{"compound": "defect chalcopyrite CdAl₂S₄", "method": "PBEsol", "highest Γ-point phonon frequency of the simulation cell [cm-1]": 445.5}
{"compound": "Al2 B3 Ga1 N6", "space_group": "P3m1, No. 156", "method": "HSE03", "computed widest gap in the density of states around EF [eV]": 4.678, "computed HOMO-LUMO gap [eV]": 4.678}
{"compound": "In2 S1 Se1", "space_group": "P3̄m1, No. 164", "method": "PBE+D3(BJ)", "formation energy per atom [eV/atom]": -0.54}
{"compound": "Ge2 Pb1 Si1", "space_group": "Pmm2, No. 25", "method": "LDA", "average DOS within approximately ±0.4 eV of the Fermi level [states/eV per atom]": 0.106}
{"compound": "As2 I3 P3 Sb2", "system": "atomically thin sheet", "method": "PET-MAD-S 1.6 (machine-learned potential)", "formation energy per atom [eV/atom]": -0.01}
{"compound": "Cs2 F1 I1", "space_group": "P4/mbm, No. 127", "method": "PBEsol", "average ε∞": 2.867, "mean long-wavelength refractive index": 1.693, "Δn (ne − no)": 0.073}
{"compound": "Ga2 Se1 Te1", "space_group": "P3m1, No. 156", "system": "Zn atom occupying a Ga lattice site (Zn_Ga) (site 7 of 8), doped with 3.12% zinc", "method": "PBE+D3(BJ)", "remark": "doubtful: the moment doesn't fit the electron count, so bands are partly filled on this k-mesh", "total spin moment ms of the cell [μB]": 0.618, "largest local spin magnetic moment μ_spin [μB]": 0.033}
{"compound": "Ir1 O3 Sr1", "space_group": "Cmcm, No. 63", "method": "PBEsol", "computed energy band gap [eV]": 0.00, "observed": "Ir1 O3 Sr1 (Pnma): band gap = 0 eV (a metal, no gap)"}
{"compound": "2H-WTe₂", "space_group": "P6₃/mmc, No. 194", "system": "atomically thin sheet, 2L", "method": "optB88-vdW", "ionisation energy [eV]": 4.91}
{"compound": "Bi1 Sb1 Te3", "system": "atomically thin sheet", "method": "PBE+D3(BJ)", "electron affinity χ [eV]": 4.22}
{"compound": "Ge1 Hf1 O4 (100)", "space_group": "Cmmm, No. 65", "system": "9.9 Å thick film", "method": "PW91", "ionisation energy [eV]": 7.62}
{"compound": "ZrNbCN", "space_group": "R3m", "system": "neutral N-on-C antisite, 28-atom cell, from the pure elements", "method": "r2SCAN", "defect formation enthalpy ΔHf [eV]": -1.33}